- tetragonal AgAlSnS₄ (I-4), +1.6% biaxial strain in the (001) plane: r²SCAN lowest Γ-point phonon frequency excluding acoustic modes (imaginary reported as negative) 57.04 cm^-1, mean high-frequency relative permittivity 5.602, static refractive index n(0) averaged over directions 2.367, optical anisotropy Δn (n_e − n_o) -0.064
- monoclinic BaAgI₃ (C2/m): r²SCAN ΔH_f -1.5 eV/atom
- tetragonal MgSO₄ (I-4), -1% uniaxial strain along [001]: HSE06+BSE binding energy E_bind of the lowest momentum-direct exciton 2.020 eV, index of refraction at 589 nm (excitons included) 1.495; vs lab value: unstrained MgSO4 (orthorhombic, Cmcm): refractive index = 1.56 (at 589 nm, single value)
- In2SSe2 (Cm): SevenNet-0 (machine-learned potential) shear modulus (VRH average) 10.23 GPa, polycrystalline Young's modulus (Hill) 25.34 GPa, ν_VRH 0.239, longitudinal sound speed in the polycrystalline material 2.550 km/s, polycrystalline transverse sound velocity 1.493 km/s, Debye temperature from elastic wave velocities 157.9 K
- InGe2Te3 (P-3m1): PET-MAD-S 1.6 (machine-learned potential) (remark: without LO-TO splitting) top zone-centre optical mode 154 cm^-1
- rhombohedral InAlO₃ (R3m): TASK (remark: doubtful) harmonic mean of the directional hole effective masses 1.450 m0
- rhombohedral HfS₂ (R-3m): rVV10 (remark: without LO-TO splitting) top zone-centre optical mode 321 cm^-1; vs lab value: HfS2 (1T, P-3m1): highest zone-centre phonon = 337.4 cm⁻¹ (single crystal, 300 K, Raman scattering)
- orthorhombic VPd (Pmma), +0.75% uniaxial strain along [100]: LDA DOS near E_F (about ±0.2 eV) 1.237 states/eV per atom, ⟨v_F⟩ 2.734 10⁵ m/s
- trigonal Ta₂ZrV₂N₅ (P3m1): TM ΔH_f -1.2 eV/atom
- cubic Mg₃Ca (Fm-3m): PBEsol (remark: without LO-TO splitting) top zone-centre optical mode 231 cm^-1
- tetragonal ordered Ti₂Ni₂InSb₀.₅P₀.₅ (I-4): r²SCAN (remark: without LO-TO splitting) top zone-centre optical mode 314 cm^-1
- trigonal ordered Ga₀.₂₅Al₀.₇₅N (P3m1), +2.4% uniaxial strain along [0001]: DD-r2SCANH calculated minimum vertical band gap 5.177 eV; vs lab value: Ga0.25Al0.75N (alloy, wurtzite, P63mc): band gap = 5.25 eV (film, 300 K, deep-UV photoluminescence)
- monoclinic ordered BeCdZn₀.₅Hg₀.₅S₃ (Cm), +2.25% shear strain between [100] and [010]: GW (G₀W₀@r2SCAN) calculated minimum vertical band gap 2.507 eV
- monoclinic BaCdSn₂Te₄ (P2/m): PBEsol B_0 42 GPa
- tetragonal Ba₃Sc₂Cu₂O₅Te₂ (I4/mmm): HSE06 ΔH_f -2.5 eV/atom
- tetragonal ordered Ti₃ZnAl₀.₅In₁.₅ (I4mm): r2SCAN+D3(BJ)+SOC ΔH_f -0.3 eV/atom